Calculated properties

## cubic LiBaTiH6 [F-43m]
HSE06 hybrid DFT results
net magnetization: 0.11 μB/atom

## Al2PAs [Cm]
r2SCAN meta-GGA results
remark: doubtful
electron effective mass m*: 0.32 mₑ

## ThCr2Si2-type Ni2KSe2
SevenNet-l3i5 (machine-learned potential) results
heat of formation: -0.54 eV/atom

## In3PAsSb [Imm2], -0.75% biaxial strain in the (001) plane
AM05 results
strain energy: 0.820 meV per atom
average in-plane normal stress (+ tensile, − compressive): -0.560 GPa

## cubic Al2AsSb [F-43m], (001) in-plane biaxial strain of -1%
GGA-PBEsol results
calculated electronic band gap: 0.44 eV

## orthorhombic InAlPAs [Pmm2]
PET-OMat-S (machine-learned potential) results
atomic volume: 24.8 Å³ per atom

## L12 FeCu3 [Pm-3m]
DFT-LDA results
remark: not the ground state
net magnetization: 0.64 μB/atom

## ZrPtS2Te2, sheet
GGA-PBE results
unit-cell edge length a: 3.784 angstrom
lattice parameter b: 6.269 angstrom
nearest-neighbor distance averaged over all atoms: 2.553 angstrom
thickness between the outermost atoms: 3.465 angstrom

## rhombohedral Fe3Co3Si2 [R3m]
r2SCAN meta-GGA results
remark: doubtful
density of states N(E) averaged over approximately E_F ± 0.2 eV: 0.182 states/eV per atom
spin polarization ratio near the Fermi energy: 94.32 %

## monoclinic BaSrNb4O12 (SBN50) [P2/m]
MACE-MPA-0+D3(BJ) (machine-learned potential) results
remark: without LO-TO splitting
highest Γ-point phonon frequency: 735 cm⁻¹

## Hg3SeTe2 [Imm2]
PET-MAD-S 1.6 (machine-learned potential) results
bulk modulus K: 41 GPa

## BaSi2 [P6/mmm]
PET-OMAD-S (machine-learned potential) results
C44: 42.80 GPa
VRH Poisson's ratio: 0.351
polycrystalline longitudinal elastic wave velocity v_l: 4.042 km s⁻¹
speed of sound (shear waves, polycrystal): 1.936 km s⁻¹
θ_D from the mean sound velocity: 223.5 K
experimental value: BaSi2 (Pnma): longitudinal speed of sound = 4.1 km/s (measured sound velocity), Debye temperature = 260 K

## orthorhombic SrCoOS [Pmmm], at a pressure of 4 GPa
GGA-PBE results
net magnetization: 0.54 μB/atom

## orthorhombic CsYCdSe3 [Cmcm], +1.2% shear deformation between [010] and [001]
DFT-LDA results
remark: doubtful
electron effective mass m*: 0.53 mₑ

## purple plague (Al2Au) [Fm-3m]
PET-OMat-S (machine-learned potential) results
polycrystalline longitudinal elastic wave velocity v_l: 3.345 km s⁻¹
speed of sound (shear waves, polycrystal): 0.686 km s⁻¹
θ_D from the mean sound velocity: 88.30 K
experimental value: Debye temperature = 192 K (from 197Au recoil-free fraction, Mössbauer recoil-free fraction)

## calcite LuBO3 [R-3c], +1% biaxial strain in the (0001) plane
PBE+D3(BJ) results
electron effective mass m*: 0.45 mₑ

## trigonal Mn3Ni6InGa2 [P-3m1], (0001) in-plane biaxial strain of +2.4%
r2SCAN meta-GGA results
net magnetization: 1.24 μB/atom

## hexagonal PbGe2C [P-6m2]
PET-OMAD-S (machine-learned potential) results
shear modulus (VRH average): 37.56 GPa
VRH Young's modulus: 95.11 GPa
C11: 124.2 GPa
C12: 44.33 GPa
C13: 30.89 GPa
C33: 149.7 GPa

## AgNiNbO4 [P4322]
PBE+U results
atomic volume: 12.9 Å³ per atom

## Ba2TiSnO6 [P4/mmm], +0.8% biaxial strain in the (100) plane
GGA-PBEsol results
atomic volume: 13.5 Å³ per atom

## cubic TlO4Cl [F-43m], (001) in-plane biaxial strain of +3%
GGA-PBE results
electron effective mass m*: 0.82 mₑ

## trigonal AgPd2AuIn2 [P3m1], (11-20) in-plane biaxial strain of +0.8%
GGA-PBEsol results
ε_⊥ (normal to the (11-20) plane): -0.869 %

## hexagonal ScTlS2 [P6_3/mmc]
HSE06 hybrid DFT results
calculated electronic band gap: 1.44 eV
experimental value: band gap = 1.51 eV (optical)

## InGaAlP3 [P3m1], +2% biaxial strain in the (10-10) plane
GFN1-xTB (tight binding) results
atomic volume: 23.7 Å³ per atom